Task: estimate the r2SCAN result for Tb2Tl (space group P63/mmc) (no spin).
Answer: V/N 28.2 Å^3/atom
In the lab, Tb2Tl (P63/mmc) shows a volume of 27.81 Å³/atom (diffraction).

Q: What does r2SCAN give for a (011)-oriented surface of TiAs2O7 (space group #15)?
A: The specific surface energy is 0.88 J/m2.

Task: estimate the HSE06, as a correction to r²SCAN result for the (011) surface of LaY7O12 (space group C2/c).
Answer: electron affinity (EA) from the HSE06 hybrid functional 1.07 eV and ionization energy (HSE06) 6.67 eV

Q: What does the study of a defect (r²SCAN, against HSE06's band edges, with one trapped carrier's self-interaction removed) give for a silicon interstitial defect (Si_i) in HfTiO4 (space group #2)?
A: The E_f(defect) at EF = (EV + EC)/2 for the most favorable chemical potentials is -1.49 eV and the interstitial formation energy at mid-gap (elemental reference) is -2.79 eV.

Task: estimate the r2SCAN result for a (100)-oriented surface of SrCaAl4O8 (space group #4).
Answer: ionization potential 4.33 eV

Q: What does r²SCAN+rVV10 give for AgGaSnTe4 (space group #82)?
A: The V/N is 33.0 Å^3/atom.

Q: What does r²SCAN+rVV10 give for a (10-2)-oriented surface of TiTe3 (space group #11)?
A: The vacuum work function is 4.61 eV.

Q: What does r2SCAN give for Pd3B (space group #62)?
A: The crystal density is 10.78 g/cc, the ΔE vs. competing phases is -8 meV atom⁻¹, the atomisation energy per atom is 4.89 eV per atom and the DOS(EF) is 0.36 per eV per atom.
Experimentally, it has a density of 10.925 g/cm³ (X-ray).

Task: estimate the r2SCAN result for a (211)-oriented surface of Cu2CdO4 (space group #88) (remark: may be polar).
Answer: specific surface energy 1.36 J/m2

Task: estimate the PBEsol result for YMgNi2Si2 (space group P-3m1).
Answer: V/N 15.3 Å^3/atom

Q: What does r²SCAN+U give for Sc3MoO6 (space group #206)?
A: The shear modulus G is 78 GPa and the elastic modulus is 205 GPa.

Task: estimate the r2SCAN result for a (001)-oriented surface of HfTi3Sb2 (space group #107).
Answer: hydrogen adsorption energy calculated with the r²SCAN functional -0.222 eV

Task: estimate the r²SCAN+rVV10 result for monoclinic Tm2(CN2)3 (remark: 4f moments left out).
Answer: magnetization M 0.00 μ_B/atom

Task: estimate the r²SCAN+rVV10 result for Mn2TiS6 (space group P-3m1).
Answer: calculated band gap 0.15 eV

Q: What does r²SCAN+D4 give for BiBr2F (space group #71)?
A: The V/N is 30.1 Å^3/atom.

Task: estimate the r²SCAN+rVV10 result for LiTeBr4 (space group #2).
Answer: magnetization M 0.00 μ_B/atom

Task: estimate the HSE06 result for a neutral O vacancy in Sr2MgGe2O7 (space group P-421m) (O-rich).
Answer: defect formation enthalpy ΔHf 3.54 eV

Q: What does RPBE give for a (10-10)-oriented surface of Pt2InSb (space group #187) (remark: on the In side of (10−10), O next to In, H to Pt)?
A: The Ea(H2O(g) dissociative adsorption, RPBE) is 0.78 eV, the DFT-RPBE H2O dissociation barrier relative to the adsorbed molecule is 0.97 eV, the transition-state energy ETS for dissociative adsorption of H2O with the RPBE functional is 0.782 eV and the DFT-RPBE energy of side-by-side H2O dissociation products is 0.04 eV.

Task: estimate the r²SCAN+rVV10 result for a (001)-oriented surface of K2AgVSe4 (space group #70).
Answer: specific surface energy 0.22 J/m2

Q: What does r2SCAN give for a (120)-oriented surface of Ag16Ge7RuO24 (space group #1)?
A: The specific surface energy is 0.72 J/m2.

Q: What does r2SCAN give for ZrIr2Si2 (space group #139)?
A: The bulk modulus B is 227 GPa.

Q: What does r2SCAN give for Sc35NbSb18P18 (space group P3m1)?
A: The shear modulus G is 52 GPa and the elastic modulus is 129 GPa.

Q: What does r2SCAN give for Nb2MoB2 (space group #127)?
A: The crystal density is 8.24 g/cc, the ΔE vs. competing phases is -40 meV atom⁻¹, the atomisation energy per atom is 6.87 eV per atom and the DOS(EF) is 0.26 per eV per atom.

Task: estimate the r2SCAN result for IrPt5 (space group C2/m).
Answer: crystal density 21.39 g/cc, ΔE vs. competing phases 40 meV atom⁻¹, atomisation energy per atom 5.88 eV per atom and DOS(EF) 1.53 per eV per atom